First-principles data

YSn2 (Cmcm, orthorhombic), -1.2% biaxial strain parallel to (001) by r2SCAN meta-GGA -> maximum first-shell Y–neighbour separation r_max 3.428 Å, strain perpendicular to the (001) plane 0.835 %
1T-PdTe2, +1.5% biaxial strain parallel to (10-10) by HSE06 hybrid DFT -> V/N 24.9 A^3/atom [measured: unstrained PdTe2 (P-3m1): volume 23.90 Å³/atom (113 K, diffraction)]
Fe5Al6 (Immm, orthorhombic), -0.5% biaxial strain parallel to (010) by r2SCAN meta-GGA -> density of electronic states g(E) within roughly 0.4 eV on either side of the Fermi level 0.647 states/eV per atom, spin polarisation in the vicinity of the Fermi level -40.80 %, maximum local spin moment 2.179 Bohr magnetons
TiNb2Ru4Al (R-3m, rhombohedral), +2% biaxial strain in (0001), no Poisson relaxation by r2SCAN meta-GGA -> density of electronic states g(E) within roughly 0.2 eV on either side of the Fermi level 0.482 states/eV per atom, strain-induced change in total energy 19.81 meV atom⁻¹, mean biaxial stress (tension positive) 10.08 GPa
PuCo2Si2 (Fmmm), +1.5% uniaxial strain along [100] by r2SCAN meta-GGA -> net spin moment 0.01 μ_B/atom
Cu3Ni (P63/mmc) by MACE-MPA-0 (machine-learned potential) -> V/N 11.7 A^3/atom
MgCdZnSnS4 (I-4, tetragonal) by DFT-LDA (remark: doubtful: it includes the strain energy of another functional's geometry) -> formation enthalpy -0.79 eV per atom
TlAlW2O8 (P-3m1) by r2SCAN meta-GGA -> V/N 16.6 A^3/atom
Y4Bi2Se9 (P-1, triclinic), constrained to the Bi2Sb4Se9 lattice by GW (G₀W₀@r²SCAN) -> theoretical electronic band gap 2.42 eV
Ta5C3As2 (R-3m) by HSE06 hybrid DFT -> V/N 13.3 A^3/atom
PbCdSe2 (P4/mmm, tetragonal) by MACE-MPA-0 (machine-learned potential) -> V/N 24.6 A^3/atom
CuHS (Aem2, orthorhombic) by PBEsol+D3(BJ) -> average electron effective mass 0.20 m₀
C5H4N2O3Se2 (P-1) by r²SCAN+D4 (remark: doubtful: it includes the strain energy of another functional's geometry) -> formation enthalpy -0.36 eV per atom
CoAuCuIn3 (P-3m1, trigonal) by MACE-MPA-0 (machine-learned potential) -> formation enthalpy 0.00 eV per atom
PuRh3 (Pm-3m), +3.6% biaxial strain in the (111) plane, other dimensions held by PET-OMat-S (machine-learned potential) -> lowest q = 0 optical phonon frequency ν_opt (minus sign if imaginary) 86.89 cm^-1
CdScPS (R3m, rhombohedral) by r2SCAN meta-GGA -> V/N 25.7 A^3/atom
VPd3 (Pm-3m, cubic), -0.5% biaxial strain parallel to (001) by AM05 -> density of electronic states g(E) within roughly 0.2 eV on either side of the Fermi level 1.149 states/eV per atom, spin polarisation in the vicinity of the Fermi level 89.22 %, maximum local spin moment 1.278 Bohr magnetons, strain-induced change in total energy 0.690 meV atom⁻¹, mean biaxial stress (tension positive) -1.459 GPa
MoIr2Co (Ama2, orthorhombic), +2% axial strain in the [100] direction by PET-OMat-S (machine-learned potential) -> strain-induced change in total energy 7.365 meV atom⁻¹, applied uniaxial stress (σ > 0 for tension) 8.484 GPa
AlPSSe3 (P1) by PBEsol+D3(BJ) (remark: doubtful) -> hole effective mass (harmonic mean over directions) 0.875 m₀
UPSe (P4/nmm, tetragonal), +0.8% axial strain in the [001] direction by DFT-LDA -> density of electronic states g(E) within roughly 0.2 eV on either side of the Fermi level 2.099 states/eV per atom, spin polarisation in the vicinity of the Fermi level 74.77 %, maximum local spin moment 1.858 Bohr magnetons [measured: unstrained UPSe (ZrSiS type, P4/nmm): ordered moment 1.4 μB (for U)]
tialite (Al2TiO5), uniaxial [001] strain of +2%, laterally clamped by MACE-MPA-0 (machine-learned potential) -> strain-induced change in total energy 3.008 meV atom⁻¹, applied uniaxial stress (σ > 0 for tension) 4.424 GPa
Au3Sn (I4/mmm, tetragonal) by DFT (PBEsol) (remark: doubtful: two programs disagree under PBEsol) -> index of refraction at 193 nm 1.126
Pb4ZnS5 (R-3m, rhombohedral) by r2SCAN meta-GGA -> hole effective mass (harmonic mean over directions) 0.187 m₀
BiS (P-3m1, trigonal), [1-100]–[0001] shear strain: +2.4% by r2SCAN meta-GGA (remark: doubtful) -> density of electronic states g(E) within roughly 0.4 eV on either side of the Fermi level 0.136 states/eV per atom